{"compound": "hexagonal Ti2Co12P7", "space_group": "No. 174", "method": "DFT (PBE)", "volume [Å^3/atom]": 11.3}
{"compound": "rhombohedral InGaS3", "space_group": "No. 155", "method": "r2SCAN meta-GGA", "theoretical band gap E_g [eV]": 0.90, "experiment": "InGaS3 (P61): band gap = 2.73 eV (imaging spectroscopic ellipsometry)"}
{"compound": "cubic KLaHfTiO6", "space_group": "No. 216", "method": "r2SCAN+rVV10", "theoretical direct band gap [eV]": 2.826}
{"compound": "monoclinic PtPdF8", "space_group": "No. 5", "method": "HSE06@PBE", "theoretical direct band gap [eV]": 2.440}
{"compound": "monoclinic HfSi5N8", "space_group": "No. 6", "system": "at the lattice parameters of GeSi5N8", "method": "HSE06@PBE", "theoretical band gap E_g [eV]": 4.55}
{"compound": "Ni2InSb", "space_group": "Immm", "system": "at 4 GPa", "method": "RPBE", "theoretical band gap E_g [eV]": 0.00}
{"compound": "rhombohedral Cd2SnGeO6", "space_group": "No. 146", "method": "AM05", "CBM effective mass [mₑ]": 0.14}
{"compound": "orthorhombic GeZr3O8", "space_group": "No. 47", "method": "MACE-MPA-0 (machine-learned potential)", "remark": "without LO-TO splitting", "highest-frequency Γ mode without LO–TO splitting [cm-1]": 649}
{"compound": "Ge3N4", "space_group": "P31c", "system": "at 8 GPa", "method": "DFT (PBEsol)", "change in cell volume [%]": -4.217}
{"compound": "trigonal Mg3H4O5", "space_group": "No. 164", "system": "+2% axial strain in the [1-100] direction", "method": "r2SCAN+D3(BJ)", "volume [Å^3/atom]": 8.1}
{"compound": "rhombohedral ordered In0.5Al0.5N", "space_group": "No. 166", "method": "PET-OMAD-S (machine-learned potential)", "G_H [GPa]": 131.9, "polycrystalline Young's modulus (Hill) [GPa]": 324.3, "C11 [GPa]": 410.7, "C12 [GPa]": 148.4, "C13 [GPa]": 59.83, "C33 [GPa]": 441.6}
{"compound": "rhombohedral ordered AlP0.6As0.4", "space_group": "No. 160", "method": "DFT (PBE)", "formation energy [eV atom⁻¹]": -0.56}
{"compound": "tetragonal Co3Pt2Cu3", "space_group": "No. 99", "system": "-2% isotropic strain within the (001) plane", "method": "EAM (force field)", "volume [Å^3/atom]": 11.7}
{"compound": "Al2TeSe", "space_group": "R3m", "method": "PBE+D3(BJ)+SOC", "CBM effective mass [mₑ]": 0.36}
{"compound": "hexagonal Sc2GaN3", "space_group": "No. 187", "method": "DFT (PBEsol)", "Θ_D (elastic) [K]": 575.7}
{"compound": "L12 MnPt3", "space_group": "No. 221", "system": "3 GPa", "method": "DFT (PBE)", "near-Fermi-level density of states (DOS, window half-width ≈ 0.2 eV) [states/eV per atom]": 0.789, "average Fermi velocity [10⁵ m/s]": 4.170, "spin polarization P close to the Fermi level [%]": 29.01, "largest atomic spin magnetic moment [μB]": 3.720, "experiment": "MnPt3 (Cu3Au type, Pm-3m) at ambient pressure: ordered moment = 3.6 μB (for Mn, 77 K, neutron diffraction and magnetization)"}
{"compound": "tetragonal PtMn", "space_group": "No. 123", "method": "LDA (VWN)", "remark": "not the ground state", "net spin moment [μ_B/atom]": 2.08}
{"compound": "monoclinic Zr2WTiSi4", "space_group": "No. 6", "system": "[100] axis strained by -2.4%, remaining dimensions unchanged", "method": "RPBE", "theoretical band gap E_g [eV]": 0.00}
{"compound": "CePdAs", "space_group": "P63/mmc", "method": "HSE03", "largest atomic spin magnetic moment [μB]": 0.995}
{"compound": "zinc-blende mercury sulfide", "method": "DFT (PBEsol)", "lattice parameter a [angstrom]": 5.889, "density ρ [g/cm3]": 7.567, "mean nearest-neighbour distance [angstrom]": 2.550, "experiment": "a = 5.853 Å (metacinnabar), density = 7.7 g/cm³ (metacinnabar (α', cubic))"}
{"compound": "W2MoCo", "space_group": "Fm-3m", "system": "-0.8% uniaxial strain along [111]", "method": "DFT (PBEsol)", "lattice parameter a [angstrom]": 6.116, "density ρ [g/cm3]": 15.17, "mean nearest-neighbour distance [angstrom]": 2.629, "shortest Mo nearest-neighbour distance [angstrom]": 2.633, "largest Mo–ligand distance in the first coordination shell [angstrom]": 2.654, "⟨ε_⊥⟩ [%]": 0.237}
{"compound": "rhombohedral nickel oxide (NiO)", "space_group": "No. 166", "system": "+1% isotropic strain within the (11-20) plane", "method": "PET-OMat-S (machine-learned potential)", "E(ε) − E(0) [meV per atom]": 1.876, "mean in-plane normal stress in the tension-positive convention [GPa]": 3.167}
{"compound": "monoclinic ordered WS1.25Se0.75", "space_group": "No. 8", "system": "ordered, space group Cm, 35% unlike pairs", "method": "r2SCAN+D3(BJ)", "configurational energy relative to the ordered Cm structure containing 50% unlike pairs [meV per atom]": 6.103}
{"compound": "Al5AsSb4", "space_group": "Imm2", "method": "SevenNet-0+D3(BJ) (machine-learned potential)", "lowest q = 0 optical phonon frequency ν_opt (minus sign if imaginary) [cm-1]": 50.67}
{"compound": "rhombohedral HfTa2Nb2C5", "space_group": "No. 166", "system": "-1.5% isotropic strain within the (0001) plane", "method": "PET-MAD-S 1.6 (machine-learned potential)", "volume [Å^3/atom]": 11.2}
{"compound": "Sc3C2F", "space_group": "P-3m1", "system": "P3m1 order with 33% unlike pairs", "method": "HSEsol", "theoretical band gap E_g [eV]": 1.16}
{"compound": "trigonal WNb2C3", "space_group": "No. 164", "system": "-2% isotropic strain within the (0001) plane", "method": "vdW-DF2", "theoretical band gap E_g [eV]": 0.00}
{"compound": "FeGa2Te4", "space_group": "P-42m", "system": "at 1.5 GPa", "method": "DFT (PBE)", "lattice parameter a [angstrom]": 5.903, "c-axis length [angstrom]": 6.001, "density ρ [g/cm3]": 5.604, "mean nearest-neighbour distance [angstrom]": 2.607, "shortest Te nearest-neighbour distance [angstrom]": 2.585, "largest Te–ligand distance in the first coordination shell [angstrom]": 2.662}
{"compound": "rhombohedral Fe4PbSi3", "space_group": "No. 146", "method": "DFT (PBEsol)", "net spin moment [μ_B/atom]": 0.50}
{"compound": "cubic Ca2HfSnO6", "space_group": "No. 225", "system": "4.5 GPa", "method": "optB88-vdW", "CBM effective mass [mₑ]": 0.37}
{"compound": "In2BP2As", "space_group": "Imm2", "method": "DFT (PBEsol)", "volume [Å^3/atom]": 20.8}
{"compound": "hexagonal PbCdTe2", "space_group": "No. 187", "method": "rev-vdW-DF2", "formation energy [eV atom⁻¹]": -0.14}